| Crystal | Space group | Case | Functional | Remark | Result | lab value |
|---|---|---|---|---|---|---|
| NiCu5 | P4/mmm | +1% uniaxial strain along [100], other dimensions held | PBEsol | - | mean distance to the nearest neighbour 2.495 Å; shortest distance from Ni to its first shell of neighbours 2.479 Å; longest distance from Ni to its first shell of neighbours 2.535 Å | - |
| Fe9Co5Ni2 | P4/mmm | -3.6% uniaxial strain along [100], other dimensions held | PBEsol | - | mean distance to the nearest neighbour 2.395 Å; shortest distance from Fe to its first shell of neighbours 2.391 Å; longest distance from Fe to its first shell of neighbours 2.407 Å | - |
| rhombohedral rubidium germanium triiodide | - | -3% biaxial strain in the (10-10) plane | PBEsol | doubtful: the k-mesh, or the interpolation on it, may be too coarse | mean distance to the nearest neighbour 3.076 Å; shortest distance from I to its first shell of neighbours 2.844 Å; longest distance from I to its first shell of neighbours 2.940 Å | - |
| ordered In₀.₅Ga₀.₅N | P3m1, no. 156 | +3% biaxial strain in the (11-20) plane, other dimensions held | PBE | - | mean distance to the nearest neighbour 2.056 Å; shortest distance from Ga to its first shell of neighbours 1.991 Å; longest distance from Ga to its first shell of neighbours 2.113 Å | - |
| ordered PtSe₀.₂₅S₁.₇₅ | - | 2D slab, +2% biaxial strain in its plane | r²SCAN | - | mean distance to the nearest neighbour 2.413 Å; height between the outermost atoms 2.591 Å; shortest distance from Se to its first shell of neighbours 2.506 Å; longest distance from Se to its first shell of neighbours 2.506 Å | - |
| Cd₂Rh | P4/mmm, no. 123 | +1.6% biaxial strain in the (001) plane, other dimensions held | PBEsol | - | mean distance to the nearest neighbour 2.741 Å; shortest distance from Cd to its first shell of neighbours 2.741 Å; longest distance from Cd to its first shell of neighbours 3.245 Å | - |
| NiTi₇Si₈ | Cm, no. 8 | +1.6% biaxial strain in the (100) plane, other dimensions held | PBEsol | - | mean distance to the nearest neighbour 2.470 Å; shortest distance from Si to its first shell of neighbours 2.397 Å; longest distance from Si to its first shell of neighbours 2.874 Å | - |
| ordered TiSi₀.₆₂₅Ge₀.₃₇₅ | P2/m, no. 10 | +4.5% biaxial strain in the (001) plane, other dimensions held | PBEsol | - | mean distance to the nearest neighbour 2.659 Å; shortest distance from Ti to its first shell of neighbours 2.630 Å; longest distance from Ti to its first shell of neighbours 3.099 Å | - |
| GaSn | Imm2 | +2% biaxial strain in the (001) plane, other dimensions held | PBE | - | mean distance to the nearest neighbour 2.885 Å; shortest distance from Ga to its first shell of neighbours 2.783 Å; longest distance from Ga to its first shell of neighbours 3.338 Å | - |
| HfS₃ (hafnium trisulphide) | - | 2D slab, +0.8% biaxial strain in its plane | r²SCAN | - | mean distance to the nearest neighbour 2.326 Å; height between the outermost atoms 5.821 Å; shortest distance from Hf to its first shell of neighbours 2.582 Å; longest distance from Hf to its first shell of neighbours 2.738 Å | - |
| inverse perovskite InLa₃N | - | -3% biaxial strain in the (001) plane, other dimensions held | r²SCAN | - | mean distance to the nearest neighbour 2.714 Å; shortest distance from In to its first shell of neighbours 3.524 Å; longest distance from In to its first shell of neighbours 3.579 Å | - |
| HfB (hafnium monoboride) | Fm3̄m, no. 225 | on the lattice of HfC | r²SCAN | - | mean distance to the nearest neighbour 2.317 Å; mean distance from the B site to its 6 nearest neighbours 2.317 Å | - |
| NiBaSe₂ | R3̄m, no. 166 | +2% biaxial strain in the (0001) plane, other dimensions held | PBEsol | - | mean distance to the nearest neighbour 2.798 Å; shortest distance from Ni to its first shell of neighbours 2.666 Å; longest distance from Ni to its first shell of neighbours 2.666 Å | - |
| Os₂RbO₆ β-pyrochlore | - | -2.25% biaxial strain in the (001) plane, other dimensions held | PBEsol | - | mean distance to the nearest neighbour 2.021 Å; shortest distance from O to its first shell of neighbours 1.890 Å; longest distance from O to its first shell of neighbours 1.897 Å | - |
| tetragonal barium dioxide | - | - | r²SCAN | doubtful | mean distance to the nearest neighbour 1.883 Å; lattice constant c 6.858 Å; mean distance from the Ba site to its 10 nearest neighbours 2.773 Å | a = 3.802, c = 6.779 Å (diffraction) |
| InBi₃SeSTe₄ | - | 2D slab | PBEsol | - | mean distance to the nearest neighbour 2.895 Å; height between the outermost atoms 7.372 Å; lattice constant a 4.192 Å; lattice constant b 7.284 Å; mean distance from the In site to its 6 nearest neighbours 2.886 Å | - |
| ordered Si₀.₅Ge₂.₅N₄ | Pm, no. 6 | +1.5% uniaxial strain along [001], other dimensions held | PBEsol | - | mean distance to the nearest neighbour 1.815 Å; shortest distance from Ge to its first shell of neighbours 1.828 Å; longest distance from Ge to its first shell of neighbours 1.887 Å | - |
| PtVS₄ | P3̄m1, no. 164 | on the lattice of SnPtS4 | rev-vdW-DF2 | - | mean distance to the nearest neighbour 2.436 Å; mean distance from the V site to its 6 nearest neighbours 2.453 Å | - |
| ZrTiGe | Cmcm, no. 63 | +2.4% biaxial strain in the (001) plane, other dimensions held | PBEsol | - | mean distance to the nearest neighbour 2.706 Å; shortest distance from Ti to its first shell of neighbours 2.659 Å; longest distance from Ti to its first shell of neighbours 3.429 Å | - |
| Ni₃Pd₂CoFe₂ | C2/m, no. 12 | +1.6% biaxial strain in the (010) plane, other dimensions held | PBEsol | - | mean distance to the nearest neighbour 2.570 Å; shortest distance from Pd to its first shell of neighbours 2.570 Å; longest distance from Pd to its first shell of neighbours 2.594 Å | - |
| ordered Sn₀.₁₂₅Si₀.₈₇₅C | P3m1, no. 156 | -3% uniaxial strain along [0001], other dimensions held | PBEsol | - | mean distance to the nearest neighbour 1.863 Å; shortest distance from Si to its first shell of neighbours 1.817 Å; longest distance from Si to its first shell of neighbours 1.903 Å | - |
| TiSSe | - | 2D slab, on the lattice of SnSSe | PBE | - | mean distance to the nearest neighbour 2.539 Å; height between the outermost atoms 2.688 Å; mean distance from the Ti site to its 6 nearest neighbours 2.569 Å | - |
| Ge₇Si₅ | Cm, no. 8 | +3% shear strain between [001] and [010] | PBEsol | - | mean distance to the nearest neighbour 2.389 Å; shortest distance from Ge to its first shell of neighbours 2.392 Å; longest distance from Ge to its first shell of neighbours 2.466 Å | - |
| NbPt2Se6 | P-3m1 | +3.6% shear strain between [1-100] and [0001] | rev-vdW-DF2 | - | mean distance to the nearest neighbour 2.558 Å; shortest distance from Pt to its first shell of neighbours 2.511 Å; longest distance from Pt to its first shell of neighbours 2.522 Å | - |